First-principles data

1. orthorhombic NiP₂ [No. 58]: r2SCAN meta-GGA V/N 13.7 Å^3/atom [measured: NiP2 (C2/c): volume 14.50 Å³/atom (diffraction)]
2. MgGaGeAs3 [Cc]: r²SCAN+rVV10 V/N 23.9 Å^3/atom
3. normal spinel Mg₂SnO₄: HSE06 hybrid DFT V/N 11.2 Å^3/atom
4. hexagonal VZn₂ [No. 194]: r2SCAN meta-GGA V/N 14.1 Å^3/atom
5. trigonal Zn₄ZrMo₆N₁₂ [No. 149]: r²SCANh V/N 10.3 Å^3/atom
6. tetragonal Ba₂BiF₂ [No. 139]: r²SCAN+rVV10 V/N 27.6 Å^3/atom
7. CaSc4B4ON2 [P-3m1]: r2SCAN meta-GGA V/N 11.1 Å^3/atom
8. rhombohedral AlC₂N [No. 160]: HSE06 hybrid DFT V/N 8.0 Å^3/atom
9. tetragonal CsHTe [No. 129]: HSE06 hybrid DFT V/N 36.2 Å^3/atom
10. RbTaTeO6 [Imma]: r2SCAN meta-GGA V/N 15.1 Å^3/atom
11. monoclinic ordered W₀.₅Mo₀.₅O₃ [No. 6]: r²SCAN+rVV10 V/N 12.3 Å^3/atom
12. cubic GaN [No. 226]: r2SCAN meta-GGA V/N 16.9 Å^3/atom [measured: GaN (P63mc): volume 11.52 Å³/atom (diffraction)]
13. trigonal Sc₂ZrN₃ [No. 164]: r2SCAN meta-GGA V/N 11.6 Å^3/atom
14. monoclinic CsRbAl₆Ge₂Sb₄ [No. 15]: HSE06 hybrid DFT V/N 28.9 Å^3/atom
15. orthorhombic Ge₃AsP₃ [No. 62]: HSE06 hybrid DFT V/N 28.1 Å^3/atom
16. rhombohedral Ca₂AsS [No. 166]: r2SCAN meta-GGA V/N 24.8 Å^3/atom